First-principles data

β-MoB (space group Cmcm) by GGA-PBEsol -> volume 10.2 Å^3/atom; vs lab value: MoB (I41/amd): volume = 10.23 Å³/atom (diffraction)